DFT results

Crystal  Symmetry  Case  Functional  Result  experiment
NbRh2Al3  P4/mmm  -2% biaxial strain in the (001) plane  r2SCAN  lattice parameter a 2.890 Å; lattice parameter c 10.13 Å; density 7.454 g/cm^3; average distance from each atom to its closest neighbor 2.602 Å; shortest Al–neighbor distance in the first coordination shell 2.548 Å; maximum distance from Al to its first-shell neighbors 3.065 Å  -
Al2BAs3  P3m1  +0.5% uniaxial strain along [0001]  r2SCAN  lattice parameter a 3.809 Å; lattice parameter c 9.527 Å; density 4.015 g/cm^3; average distance from each atom to its closest neighbor 2.272 Å; shortest B–neighbor distance in the first coordination shell 2.083 Å; maximum distance from B to its first-shell neighbors 2.296 Å  -
orthorhombic Nb5Ni  #65  biaxial ε_∥ = +1%, (001) plane  r2SCAN  lattice parameter a 4.617 Å; b 13.45 Å; lattice parameter c 3.271 Å; density 8.554 g/cm^3; average distance from each atom to its closest neighbor 2.732 Å; shortest Ni–neighbor distance in the first coordination shell 2.729 Å  -
Mo2IrRh  P4/mmm  -  r2SCAN  lattice parameter a 3.877 Å; lattice parameter c 3.889 Å; density 13.83 g/cm^3; average distance from each atom to its closest neighbor 2.741 Å  -
trigonal Mg2Ga2S2Se3  #164  -  HSE06+D3  lattice parameter a 3.815 Å; lattice parameter c 15.75 Å; density 4.091 g/cm^3; average distance from each atom to its closest neighbor 2.386 Å  -
tetragonal Mg4ZnO5  #87  -  r2SCAN  lattice parameter a 6.671 Å; lattice parameter c 4.215 Å; density 4.295 g/cm^3; average distance from each atom to its closest neighbor 2.095 Å  -
SrPbHf2O6  Imm2  -  PBEsol  lattice parameter a 5.782 Å; b 8.109 Å; lattice parameter c 5.814 Å; density 9.110 g/cm^3; average distance from each atom to its closest neighbor 2.167 Å  -
rhombohedral La2Ge2Te  #166  -  r2SCAN  lattice parameter a 4.436 Å; lattice parameter c 24.92 Å; density 6.458 g/cm^3; average distance from each atom to its closest neighbor 2.973 Å  -
tolovkite (IrSbS)  #198  -  r2SCAN  lattice parameter a 6.074 Å; density 10.26 g/cm^3; average distance from each atom to its closest neighbor 2.485 Å  a = 6.036 Å (pyrite type, 298 K, ordered), density 10.45 g/cm³ (pyrite type, 298 K, ordered, X-ray density)
carobbiite (KF)  -  biaxial ε_∥ = -1.6%, (111) plane  HSE06  lattice parameter a 5.346 Å; density 2.528 g/cm^3; average distance from each atom to its closest neighbor 2.673 Å; shortest F–neighbor distance in the first coordination shell 2.673 Å; maximum distance from F to its first-shell neighbors 2.673 Å; perpendicular strain ε_⊥ along the (111) normal 1.388 %  unstrained KF (Fm-3m): density 2.5 g/cm³ (specific gravity); unstrained KF (fcc, Fm-3m): a = 5.3 Å (0 K, extrapolated from room temperature to static limit, zero-point motion removed)
hexagonal diamond Si  #194  under uniaxial strain of +1% in the [0001] direction  r2SCAN  lattice parameter a 3.824 Å; lattice parameter c 6.399 Å; density 2.301 g/cm^3; average distance from each atom to its closest neighbor 2.354 Å; shortest Si–neighbor distance in the first coordination shell 2.354 Å; maximum distance from Si to its first-shell neighbors 2.385 Å  unstrained Si (phase not stated): density 2.33 g/cm³ (p+ diffused layer); unstrained Si (δ, hP4, P63/mmc): a = 3.8, c = 6.28 Å (metastable, decompressed from β-Si)
orthorhombic W2IrNi  #25  -  r2SCAN  lattice parameter a 2.727 Å; b 4.348 Å; lattice parameter c 4.753 Å; density 18.23 g/cm^3; average distance from each atom to its closest neighbor 2.669 Å; shortest W–neighbor distance in the first coordination shell 2.657 Å  -
trigonal HfTiVN3  #156  biaxial ε_∥ = +1.6%, (0001) plane  r2SCAN  lattice parameter a 3.115 Å; lattice parameter c 7.238 Å; density 8.715 g/cm^3; average distance from each atom to its closest neighbor 2.146 Å; shortest Hf–neighbor distance in the first coordination shell 2.188 Å; maximum distance from Hf to its first-shell neighbors 2.222 Å  -
cubic Mo6IrCu  #200  -  PBEsol  lattice parameter a 4.903 Å; density 11.72 g/cm^3; average distance from each atom to its closest neighbor 2.510 Å  -
trigonal Ta2Ru  #164  -  r2SCAN  lattice parameter a 4.522 Å; lattice parameter c 5.527 Å; density 15.71 g/cm^3; average distance from each atom to its closest neighbor 2.735 Å  -
triclinic Zr2S4Br3Cl  #1  -  r²SCAN+D3(BJ)  lattice parameter a 6.665 Å; b 6.839 Å; lattice parameter c 7.135 Å; density 3.776 g/cm^3; average distance from each atom to its closest neighbor 2.409 Å; average distance between Zr and its 8 nearest neighbours 2.666 Å  -
orthorhombic TiVP  #59  -  PBEsol  lattice parameter a 3.335 Å; b 3.581 Å; lattice parameter c 6.652 Å; density 5.425 g/cm^3; average distance from each atom to its closest neighbor 2.465 Å  -
B4N2AsP  Pm  -  r2SCAN  lattice parameter a 4.818 Å; b 2.932 Å; lattice parameter c 5.146 Å; density 4.046 g/cm^3; average distance from each atom to its closest neighbor 1.694 Å; conventional unit-cell parameter β 90.02 °  -
Be2Hg2ZnS5  I-4m2  -  r2SCAN  lattice parameter a 3.729 Å; lattice parameter c 28.15 Å; density 5.470 g/cm^3; average distance from each atom to its closest neighbor 2.283 Å; shortest Hg–neighbor distance in the first coordination shell 2.538 Å; maximum distance from Hg to its first-shell neighbors 2.539 Å  -
tetragonal BaEu4Y  #123  -  PBEsol  lattice parameter a 3.830 Å; lattice parameter c 15.90 Å; density 5.940 g/cm^3; average distance from each atom to its closest neighbor 3.663 Å  -
orthorhombic Sr2Bi2O7  #74  under uniaxial strain of -0.8% in the [001] direction  HSE06  lattice parameter a 7.783 Å; b 10.81 Å; lattice parameter c 7.808 Å; density 7.130 g/cm^3; average distance from each atom to its closest neighbor 2.136 Å; shortest O–neighbor distance in the first coordination shell 2.030 Å  -
rhombohedral InCrO2  #166  -  r2SCAN  lattice parameter a 3.001 Å; lattice parameter c 19.51 Å; density 6.510 g/cm^3; average distance from each atom to its closest neighbor 2.063 Å; average distance between Cr and its 6 nearest neighbours 2.000 Å  -
monoclinic WOBr3  #12  under uniaxial strain of -2% in the [100] direction  r²SCAN+rVV10  lattice parameter a 12.82 Å; b 3.759 Å; lattice parameter c 11.27 Å; density 6.003 g/cm^3; average distance from each atom to its closest neighbor 2.245 Å; shortest Br–neighbor distance in the first coordination shell 2.413 Å  unstrained WOBr3 (phase not stated): density 5.87 g/cm³
tetragonal CdZn5Te6  #115  -  r2SCAN  lattice parameter a 4.367 Å; lattice parameter c 18.63 Å; density 5.630 g/cm^3; average distance from each atom to its closest neighbor 2.667 Å  -
trigonal LaAu2ZnGa2  #164  -  r2SCAN  lattice parameter a 4.398 Å; lattice parameter c 7.171 Å; density 10.20 g/cm^3; average distance from each atom to its closest neighbor 2.718 Å  -
hexagonal LiO  #194  -  r2SCAN  lattice parameter a 3.105 Å; lattice parameter c 7.580 Å; density 2.408 g/cm^3; average distance from each atom to its closest neighbor 1.786 Å; shortest Li–neighbor distance in the first coordination shell 1.951 Å; maximum distance from Li to its first-shell neighbors 2.117 Å  a = 3.183, c = 7.726 Å (diffraction), density 2.31 g/cm³
orthorhombic Hg2ZnSeTe2  #44  under uniaxial strain of -3.6% in the [100] direction  r2SCAN  lattice parameter a 4.255 Å; b 4.451 Å; lattice parameter c 19.35 Å; density 7.256 g/cm^3; average distance from each atom to its closest neighbor 2.662 Å; shortest Se–neighbor distance in the first coordination shell 2.502 Å  -
monoclinic PtAg5  #10  -  r2SCAN  lattice parameter a 4.089 Å; b 4.080 Å; lattice parameter c 6.388 Å; density 12.08 g/cm^3; average distance from each atom to its closest neighbor 2.854 Å; average distance between Pt and its 12 nearest neighbours 2.867 Å  -
L12 Ni3Pd  Pm-3m  -  r2SCAN  lattice parameter a 3.608 Å; density 9.990 g/cm^3; average distance from each atom to its closest neighbor 2.551 Å  -
L13 Pt3Cu  -  -  r2SCAN  lattice parameter a 5.453 Å; b 7.753 Å; lattice parameter c 2.738 Å; density 18.62 g/cm^3; average distance from each atom to its closest neighbor 2.726 Å; shortest Pt–X distance (X any atom) 2.726 Å  -
orthorhombic Sr2Ru2NiIrAs4  #21  biaxial ε_∥ = -2.4%, (010) plane  r2SCAN  lattice parameter a 5.577 Å; b 12.42 Å; lattice parameter c 5.583 Å; density 7.966 g/cm^3; average distance from each atom to its closest neighbor 2.564 Å; shortest Ru–neighbor distance in the first coordination shell 2.402 Å  -
tetragonal YNiZnSi2  #119  -  r2SCAN  lattice parameter a 3.944 Å; lattice parameter c 10.06 Å; density 5.712 g/cm^3; average distance from each atom to its closest neighbor 2.501 Å  -